First-principles data

V3Pd2 (I4/mmm) / BLYP / density of states within about 0.4 eV of the Fermi energy: 0.915 states/eV per atom
Zn3STeSe (Cc) / r2SCAN+D4 / relative permittivity εr (electronic contribution, averaged over directions): 6.658 / n∞ (orientational average): 2.580
hexagonal Sn3RhIr2Mg3 (No. 189) / vdW-DF-cx / volume per atom: 18.1 Å3/atom
rhombohedral ScSbCr2O6 (No. 146) / DFT-HSE06 (remark: not the ground state) / largest atomic spin magnetic moment: 2.601 μB
tetragonal ordered HgSn0.5Si0.5As2 (No. 121) / DFT-HSE06 / volume per atom: 26.2 Å3/atom
rhombohedral Y2MgSiO6 (No. 148) / DFT-HSE06 / lattice constant a: 5.302 angstrom / c: 12.59 angstrom / ρ_calc: 5.301 g/cc / mean nearest-neighbour distance: 1.898 angstrom / mean Y–neighbor distance (3 nearest neighbors): 2.235 angstrom
triclinic ordered Cs0.25Rb0.75AsH (No. 1) / DFT-PBEsol (remark: doubtful: it relaxed to a cell whose proportions differ from the given one's by over 8%) / relative permittivity εr (electronic contribution, averaged over directions): 5.401 / n∞ (orientational average): 2.324
Ir, -0.8% equibiaxial strain in (111) / r2SCAN+D3(BJ) / density of states within about 0.2 eV of the Fermi energy: 0.857 states/eV per atom / mean Fermi speed: 8.312 10⁵ m/s / directionally averaged bare plasma frequency: 11.04 eV / basal-plane Drude plasma energy ħω_p: 11.03 eV / Drude plasma frequency for light polarized along c: 11.05 eV / mean ρ0 × λ over crystal directions: 3.680 10⁻¹⁶ Ω m²; vs lab value: Ir (Fm-3m): product of resistivity and mean free path 3.8 10⁻¹⁶ Ω m² (film, 295 K, by Fuchs' model, Fuchs-Sondheimer fit of resistivity against thickness)
tetragonal CuPt2Y (No. 123), cell parameters taken from YPt2Pd / DFT-HSE06 / calculated E_gap: 0.00 eV
tetragonal Ga2CuPd4Y (No. 123) / PET-OMAD-S (machine-learned potential) / elastic tensor component C44: 41.58 GPa / Poisson's ratio (Voigt–Reuss–Hill average): 0.430 / polycrystalline longitudinal sound velocity: 4.099 km s⁻¹ / polycrystalline transverse sound velocity: 1.438 km s⁻¹ / θD from the mean sound velocity: 195.8 K
trigonal Ga2Ni3Mn (No. 164), +1.5% equibiaxial strain in (0001) / HSEsol / density of states within about 0.2 eV of the Fermi energy: 0.368 states/eV per atom / degree of spin polarisation around EF: -37.43 % / largest atomic spin magnetic moment: 4.135 μB
half-Heusler TiPtGe (F-43m), +3% biaxial strain in the (110) plane, other dimensions held / DFT-r2SCAN / energy difference ΔE with respect to the unstrained lattice: 34.38 meV/atom / average in-plane normal stress (+ tensile, − compressive): 9.953 GPa